Q: What does r2SCAN+rVV10 give for Na2H (Ibam)?
A: The average volume per atom is 26.6 Å3/atom.

Q: What does r²SCAN give for LaNi5Ge2 (Immm)?
A: The average volume per atom is 14.5 Å3/atom.

Q: What does r2SCAN+rVV10 give for Sr3PdH4O (P4/mmm)?
A: The average volume per atom is 14.5 Å3/atom.

Task: estimate the r²SCAN result for K8LiTe (P-3m1).
Answer: average volume per atom 63.3 Å3/atom

Q: What does r²SCAN give for Ru2TiSi (Fm-3m)?
A: The average volume per atom is 13.2 Å3/atom.

Q: What does r2SCAN+rVV10 give for W7Te12S14 (P3)?
A: The average volume per atom is 25.3 Å3/atom.

Q: What does HSEsol give for ordered Ge0.75Si0.25O2 (Cmmm)?
A: The average volume per atom is 8.7 Å3/atom.

Q: What does r²SCAN give for FeNiSi2 (P21)?
A: The average volume per atom is 10.8 Å3/atom.

Q: What does r²SCAN give for V2MoSe (P4/nmm)?
A: The average volume per atom is 16.2 Å3/atom.

Q: What does r²SCAN give for LiAg2Sb (Cmcm)?
A: The average volume per atom is 18.5 Å3/atom.

Task: estimate the r²SCAN result for TaNbO5 (Cc).
Answer: average volume per atom 12.0 Å3/atom

Q: What does r²SCAN give for Bi7Pt10O24 (P1)?
A: The average volume per atom is 13.1 Å3/atom.

Q: What does r²SCAN give for Ca2OCl2 (Ibam)?
A: The average volume per atom is 21.4 Å3/atom.

Task: estimate the r²SCAN result for Ag3Sn5P6 (I-43m).
Answer: average volume per atom 23.3 Å3/atom

Task: estimate the r2SCAN+U result for K3Ni2O4 (Cmcm).
Answer: average volume per atom 15.9 Å3/atom
Measurements on it find a volume of 16.02 Å³/atom (diffraction).

Q: What does r²SCAN give for Fe4Te5 (P2/c)?
A: The average volume per atom is 28.9 Å3/atom.